1. TiPtSi [F-43m, no. 216], biaxially strained by +2% in the (110) plane: PET-MAD-S 1.6 (machine-learned potential) mean atomic volume 17.2 Å3/atom
2. CsCl-type LuPd [Pm-3m]: BLYP mean atomic volume 21.1 Å3/atom; vs experimental value: volume = 19.91 Å³/atom (diffraction)
3. Ba2TiOS3 [Immm]: r²SCAN+D3(BJ) hole effective mass (harmonic mean over directions) 0.632 mₑ
4. HfV4W [F-43m, no. 216]: r2SCAN mean atomic volume 15.0 Å3/atom
5. CdHgZn5O7 [R3m, no. 160]: HSE06 computed smallest valence-to-conduction band gap at the same k-point 0.944 eV, hole effective mass (harmonic mean over directions) 0.992 mₑ
6. ordered MgSn0.5Ge0.5O3 [R3, no. 146]: PBEsol mean atomic volume 10.5 Å3/atom
7. LuScSe2 [P4/mmm]: PBEsol enthalpy of formation -1.65 eV per atom
8. YbPdAg4 [F-43m, no. 216]: PBEsol lowest ω_opt(Γ) (< 0 if imaginary) 35.83 1/cm
9. β-HfNBr: rVV10 largest normal-mode wavenumber at the simulation cell's Brillouin-zone center 679.1 1/cm
10. Ba3Sn2O7 [Cmmm], +1% biaxial strain in the (001) plane: PBEsol computed E_gap 1.82 eV
11. Cd2ZnTe3 [P3m1, no. 156]: r2SCAN (remark: without LO-TO splitting) highest optical phonon frequency at Γ 178 1/cm
12. SnHg2ZnTe4 [P3m1, no. 156]: r²SCAN0 (remark: doubtful) computed smallest valence-to-conduction band gap at the same k-point 1.334 eV
13. ordered PbS0.8Te0.2 [P3m1, no. 156]: r2SCAN hole effective mass (harmonic mean over directions) 0.716 mₑ
14. Mg3Be3Se4Te2 [P3m1, no. 156]: r²SCAN+SOC average electron effective mass 0.24 mₑ
15. TiZrTaSe6 [P3m1, no. 156], biaxially strained by +1.5% in the (0001) plane, cell otherwise fixed: optB88-vdW average DOS within approximately ±0.2 eV of the Fermi level 0.413 states/eV per atom
16. TiTa2W3 [Cmm2, no. 35]: r²SCAN+SOC enthalpy of formation 0.00 eV per atom
17. B3P2N [Cmcm, no. 63]: r²SCAN+rVV10 mean atomic volume 13.6 Å3/atom
18. LiPdH [P4/mmm, no. 123]: r2SCAN average DOS within approximately ±0.2 eV of the Fermi level 0.137 states/eV per atom, intraband plasma frequency ω_p (isotropic average) 5.870 eV, ω_p (basal plane) 6.068 eV, bare c-axis plasma frequency ω_p,c 5.454 eV, orientationally averaged ρλ figure of merit 14.75 10⁻¹⁶ Ω m², in-plane ρ_0 × λ (⊥ c) 14.84 10⁻¹⁶ Ω m²
19. Mg2ScPd3 [P4/mmm, no. 123]: LDA average DOS within approximately ±0.2 eV of the Fermi level 0.468 states/eV per atom
20. CaF2 [Fm-3m], +1% biaxial strain in the (110) plane: r2SCAN lowest ω_opt(Γ) (< 0 if imaginary) 245.2 1/cm, direction-averaged lattice contribution to the thermal conductivity at room temperature 9.555 W/(m K), mean κ_lat of the monoisotopic crystal at room temperature 9.604 W/(m K); vs experimental value: unstrained CaF2 (cubic, Fm-3m): thermal conductivity = 10 W/(m K)
21. Ba4PbO5 [I4, no. 79], biaxially strained by +3% in the (001) plane: PET-OMat-S (machine-learned potential) elastic strain energy 13.78 meV per atom, mean in-plane stress (negative in compression) 3.180 GPa
22. ordered Cd0.25Zn0.75S [Amm2, no. 38]: HISS computed E_gap 3.48 eV; vs experimental value: Cd0.25Zn0.75S (alloy, P63mc): band gap = 3.2 eV (film, optical absorption)
23. GeCO2Cl [C2/m]: PBEsol (remark: without LO-TO splitting) highest optical phonon frequency at Γ 1667 1/cm
24. Sc3AlN4 [C2/m], +0.75% biaxial strain in the (001) plane: r2SCAN a 10.39 Å, b lattice parameter 3.136 Å, c 5.394 Å, ρ_calc 4.179 g cm⁻³, mean nearest-neighbor separation 2.170 Å, minimum first-shell distance around N 2.147 Å
25. Cs2K2Cu3Ag [Pmm2, no. 25]: r²SCAN+SOC mean atomic volume 37.1 Å3/atom
26. Sc9Hf2Zr [Immm, no. 71], [010] axis strained uniaxially by -0.75%: r2SCAN (remark: without LO-TO splitting) highest optical phonon frequency at Γ 210 1/cm
27. ordered Sb2Te2Se0.5S0.5 [P2/m, no. 10]: r²SCAN+rVV10 (remark: doubtful: the gap is so narrow that the bands may be inverted) hole effective mass (harmonic mean over directions) 0.089 mₑ
28. ordered SnTe0.25Se0.25S1.5 [R3m, no. 160]: r2SCAN enthalpy of formation -0.44 eV per atom
29. BaAu2O4 [I4_1/a, no. 88], [001] axis strained uniaxially by +2.4%: BEEF-vdW elastic strain energy 4.061 meV per atom, longitudinal stress in uniaxial tension (+) or compression (−) 3.473 GPa
30. Cd3SSe2 [P31m, no. 157]: PBEsol lowest ω_opt(Γ) (< 0 if imaginary) 35.48 1/cm, direction-averaged lattice contribution to the thermal conductivity at room temperature 6.818 W/(m K), κ_ph(300 K) perpendicular to the c axis 6.788 W/(m K), lattice thermal conductivity parallel to c (300 K) 6.879 W/(m K), mean κ_lat of the monoisotopic crystal at room temperature 6.978 W/(m K)
31. TaWV4 [Cmmm]: vdW-DF2 average DOS within approximately ±0.2 eV of the Fermi level 1.387 states/eV per atom
32. Cs2KIn2I5 [C2/m]: r2SCAN hole effective mass (harmonic mean over directions) 2.041 mₑ, G_H 4.64 GPa, VRH Young's modulus 12.18 GPa, largest normal-mode wavenumber at the simulation cell's Brillouin-zone center 106.0 1/cm, enthalpy of mixing ΔH_mix from the C2/m end members Cs3In2I5 and K3In2I5 1.508 meV per atom, isotropic Poisson ratio (VRH) 0.314